We ran PBE on B₄V (Immm, #71) and found that its D_calc is 3.98 g/cc, its cohesive energy Ec is 6.38 eV atom⁻¹ and its N(EF) is 0.33 per eV per atom.
We ran r2SCAN on CuLa₂O₄ (P6/mmm, #191) and found that its D_calc is 5.94 g/cc, its ΔE vs. competing phases is 308 meV/atom, its cohesive energy Ec is 5.87 eV atom⁻¹ and its N(EF) is 0.22 per eV per atom. When CuLa2O4 (Cmce) is measured, the density is 7.03 g/cm³ (single crystal, annealed in N2).
We ran r2SCAN on NaCoS2 (P-3m1) and found that its D_calc is 3.76 g/cc and its cohesive energy Ec is 3.77 eV atom⁻¹.
We ran r2SCAN on Al₂BaO₄ (I-4, #82) and found that its V/N is 16 Å³/atom. In experiments on Al2BaO4 (P6322), the volume is 14.88 Å³/atom (diffraction).
When MnO₅V₄ (C2/m, #12) (transition: Néel) is calculated with r2SCAN, the energy of the spin-disordered state relative to the magnetically ordered state is 116 meV per spin, the local magnetic moment ratio m_disordered/m_ordered is 101 % and the change in pressure from ordered to disordered local moments is 2.6 GPa.
When Cu2Sb-type Mn₂Sb is calculated with r²SCAN+rVV10 (remark: the magnetic order is undecided), the maximum local magnetic moment is 4.19 μ_B, the μ_0M_s is 0.20 T, the spin polarization ratio at the Fermi energy (absolute value) is 54 % and the FM stabilisation energy against the most favourable competing order is -67 meV per magnetic atom. As measured, it has an ordered moment of 3.9 μB (Cu2Sb type, for Mn, Mn2 site, antiparallel to Mn1) and a saturation magnetisation of 0.29 T (tetragonal Fe2As type, 298 K).
We ran r²SCAN+rVV10 on ordered Rb₀.₅K₀.₅SnI₃ (R3, #146) and found that its total magnetic moment per atom is 0.0 Bohr magnetons per atom.
When CuLiTe₄Y₂ (Pmc2₁, #26) is calculated with HSE06, the theoretical smallest direct band-gap energy Eg,dir is 1.68 eV.
We ran PBE on F₆Mn₂Zn (C2/m, #12) and found that its V/N is 13 Å³/atom.
When As₂PbS₄ (P1, #1) is calculated with PBE, the E_form is -0.2 eV atom⁻¹.
When Eu₂Hf₂O₅S₂ (I4/mmm, #139) is calculated with the free ion's multiplets, the theoretical free-ion effective moment per f ion at 300 K is 3.1 μ_B.
We ran PBE on H₇K₂Ni (R-3m, #166) and found that its V/N is 13 Å³/atom.
We ran r2SCAN on K2Li3MnS4 (Ibam) and found that its V/N is 21 Å³/atom.
We ran r²SCAN+U on Cs2FeO(AsO4) (C2221) and found that its total magnetic moment per atom is 0.0 Bohr magnetons per atom.
When NaAg(NO2)2 (Cm) (gap: HSE06, wavelength: 589, thickness: 500) is calculated with r²SCAN with independent particles and HSE06's gap, at long wavelengths, the independent-particle refractive index in the long-wavelength limit is 1.74 and the independent-particle birefringence Δn in the long-wavelength limit is 0.454.
When BrClCo (Pmn2₁, #31) is calculated with r²SCAN+U, the total magnetic moment per atom is 0.0 Bohr magnetons per atom.